First-principles data

C3 O8 Si1 [C2] by BLYP -> computed smallest direct gap 6.838 eV
Ag1 B1 S2 [I$\bar{4}$2d] by rSCAN -> computed smallest direct gap 2.559 eV
ordered In$_{0.8}$Al$_{0.2}$P [Imm2], (100) biaxial strain, ε$_{∥}$ = -2.4%, ε$_{⊥}$ = 0 by rVV10 -> computed smallest direct gap 0.984 eV; vs lab value: In0.8Al0.2P (P63mc): band gap = 1.8 eV (nanostructure, 300 K, broad cathodoluminescence peak assigned to the shell)
Al1 As6 Ga3 In2 [P3m1], biaxial ε$_{∥}$ = -0.5%, (0001) plane by PBE0 -> computed smallest direct gap 1.517 eV
Pb1 Se4 Sn1 Zn1 [I$\bar{4}$] by LDA -> computed smallest direct gap 1.117 eV
tin disulfide (SnS$_{2}$) [Pa$\bar{3}$] by r2SCANh -> computed smallest direct gap 0.196 eV; vs lab value: SnS2 (CdI2 type, P-3m1): smallest direct gap = 2.88 eV (single crystal, forbidden direct transitions, optical absorption)
Li2O [Fm-3m], +2% biaxial strain in the (111) plane by HSE06@PBE -> computed smallest direct gap 6.905 eV
Ca1 O4 Zn3 [Amm2] by r2SCAN -> computed smallest direct gap 1.632 eV
Pt1 S4 Sn1 [P2/m] by GW (G₀W₀@PBE) -> computed smallest direct gap 1.840 eV
zinc selenide (ZnSe) [P6$_{3}$mc], with the lattice vectors of ZnS by HSE06@PBE -> computed smallest direct gap 3.195 eV; vs lab value: unstrained ZnSe (F-43m): band gap = 2.58 eV (298 K)
molybdenum trioxide (MoO$_{3}$), freestanding sheet by HSE06@PBE -> computed smallest direct gap 4.162 eV
Mo3 S4 Se4 W1 [P3m1], biaxial ε$_{∥}$ = -1%, (0001) plane by r2SCAN+rVV10 -> computed smallest direct gap 1.145 eV
In4Se3S [P3m1] by PBE+D4 -> computed smallest direct gap 0.398 eV
Al1 Ga5 N6 [P31m], [11$\bar{2}$0] axis strained uniaxially by -1% by PBE -> computed smallest direct gap 2.070 eV
Mo1 S1 Se1 [P$\bar{6}$m2] by GW (G₀W₀@PBE) -> computed smallest direct gap 1.288 eV
Al3 N1 P2 [P3m1], biaxial ε$_{∥}$ = +3%, (0001) plane by GW (G₀W₀@PBEsol) -> computed smallest direct gap 0.974 eV
Ge3 Si2 Sn1 [P3m1], +1% strain along the [0001] axis, no transverse cell relaxation by B3LYP -> computed smallest direct gap 1.079 eV
WSSe [P-6m2] by HSE06 -> computed smallest direct gap 1.468 eV; vs lab value: WSSe (alloy, P63/mmc): optical gap = 1.77 eV (1 layer, micro-photoluminescence peak)
N8 Si3 Ti3 [Pm] by PBE -> computed smallest direct gap 1.919 eV
cesium lead iodide (CsPbI$_{3}$) [I4/mcm], [100] axis strained uniaxially by +2.4% by PBEsol -> computed smallest direct gap 1.315 eV
Al2 B1 Ga1 P4 [Pm], biaxial ε$_{∥}$ = +1%, (001) plane by HSE06@PBE -> computed smallest direct gap 1.643 eV
4H diamond (C) [P63/mmc] by B3PW91 -> computed smallest direct gap 7.182 eV; vs lab value: C (diamond, Fd-3m): smallest direct gap = 7.3 eV (298 K)
Al3 Ga1 In2 Sb6 [Cm] by r2SCAN -> computed smallest direct gap 0.606 eV
Sc2Ga3Al3N8 [Pm] by PBEsol -> computed smallest direct gap 2.827 eV
Al1 In2 N4 Sb1 [I$\bar{4}$] by PBE -> computed smallest direct gap 0.352 eV
HgZn5S6 [Pm] by PBEsol -> computed smallest direct gap 1.279 eV
magnesium hafnate (MgHfO$_{3}$) [R3m] by GW (G₀W₀@PBE) -> computed smallest direct gap 4.034 eV
ordered Ge$_{0.5}$Si$_{0.5}$O$_{2}$ [Cmmm], biaxial ε$_{∥}$ = -1%, (100) plane by GW (G₀W₀@PBEsol) -> computed smallest direct gap 5.419 eV
ordered Sn$_{0.75}$Si$_{0.25}$Se$_{2}$ [P$\bar{3}$m1] by HSE06 -> computed smallest direct gap 1.351 eV
cubic gallium arsenide, with the lattice vectors of AlAs by MS2 -> computed smallest direct gap 0.861 eV; vs lab value: unstrained GaAs (cubic, F-43m): band gap = 1.42 eV (direct)
germanium telluride (GeTe), freestanding sheet by r2SCAN -> computed smallest direct gap 1.024 eV
ordered Ge$_{0.75}$Si$_{0.25}$O$_{2}$ [C2/m], [001] axis strained uniaxially by -0.8% by PBEsol -> computed smallest direct gap 2.136 eV